DFT results

AgAlCu (I4mm), (100) slab, 11.0 Å film by MACE-MPA-0 (machine-learned potential) => specific surface energy 1.18 J m⁻²
NbRu5Ti4 (P4/m), (101) slab, 8.4 Å film by DFT-LDA (remark: doubtful: it includes the strain energy of another functional's geometry) => specific surface energy 3.32 J m⁻²
AuCu (P-6m2), (11-20) slab, 4.3 Å film by DFT (PBE) => mean nearest-neighbor separation 2.572 angstrom, film thickness (nucleus to nucleus) 2.912 angstrom, shortest nearest-neighbor distance 2.418 angstrom
BiIn (P4/nmm) by CHGNet 0.3.0 (machine-learned potential) (remark: doubtful: it relaxed to a cell whose proportions differ from the given one's by over 8%) => mean atomic volume 30.9 A^3/atom [experimental value: volume 29.88 Å³/atom (diffraction)]
AlGa2In3P6 (C2) by DFT (PBEsol) => mean atomic volume 22.7 A^3/atom
MoN (P63/mmc), neutral O interstitial, 32-atom cell, N-rich by DFT (PBEsol) => energy of formation 3.23 eV
Ge5Si6Sn (P31m) by DFT (r2SCAN) (remark: doubtful) => average high-frequency dielectric constant 13.22, n∞ (orientational average) 3.636
B2 NiAl (Pm-3m), (110) surface, 14.2 Å film by PET-OMat-S (machine-learned potential) => specific surface energy 1.57 J m⁻²
HfIN, S-for-I substitution in a sheet, 1 in 8 by DFT (PBE) => theoretical widest gap in the density of states around EF 1.175 eV, theoretical electronic gap between occupied and empty levels 0.000 eV
GeO4Ti (Cmmm), (010) slab, 12.9 Å film by DFT (r2SCAN) => electron affinity 6.31 eV
N5Ta4 (I4/m), neutral N self-interstitial, 36-atom cell by DFT-LDA => average DOS within approximately ±0.4 eV of the Fermi level 0.172 states/eV per atom
AlB2N2P (Imm2), neutral P vacancy, 30-atom cell, from the pure elements by DFT (PBE) (remark: doubtful: it includes the strain energy of another functional's geometry) => energy of formation -1.35 eV